Computed values

Calculations on monoclinic Sr2Pt6Sn (space group C2/m) with DFT (PBEsol) yield a calculated band-gap energy of 0.00 eV. Calculations on rhombohedral CdSiCl6 (space group R-3) with DFT (r2SCAN) yield a calculated band-gap energy of 2.86 eV. With DFT-LDA, we obtain for orthorhombic AgCuIn2S4 (space group Ama2) a calculated band-gap energy of 0.00 eV. Calculations on monoclinic Sc2IrNi2Pt (space group C2/c) with HISS yield a calculated band-gap energy of 0.00 eV. Calculations on rhombohedral YOI (space group R-3m) (-1.2% (0001) biaxial strain) with HSE06+D3(BJ) yield a calculated band-gap energy of 3.09 eV. Calculations on tetragonal Sr2PtAuGa12 (space group I4/mmm) (+1% (100) biaxial strain) with DFT-LDA yield a calculated band-gap energy of 0.00 eV. With MS1, we obtain for tetragonal TiMnIrPd (space group P4_2/mmc) a calculated band-gap energy of 0.00 eV. Calculations on 4H-Ge (uniaxial [0001] strain of +3%, laterally clamped) with DFT (r2SCAN) yield a calculated band-gap energy of 0.00 eV. Calculations on orthorhombic HfCoGe (space group Pnma) (+3% (010) biaxial strain) with DFT (r2SCAN) yield a calculated band-gap energy of 0.00 eV. With r2SCAN+D3(BJ), we obtain for trigonal In3PAs2 (space group P-3m1) a calculated band-gap energy of 0.00 eV. Experiment gives In3PAs2 (alloy, F-43m) a band gap of 0.7 eV (0 K, transmission edge and photoluminescence). With HISS, we obtain for hexagonal Y3PdNiCuSi3 (space group P-6) a calculated band-gap energy of 0.00 eV. Calculations on chalcopyrite CdGeAs2 (space group I-42d) with DFT (r2SCAN) (remark: doubtful: so small a gap may close between the k-points) yield a calculated band-gap energy of 0.08 eV. Measurements on it find a band gap of 0.57 eV.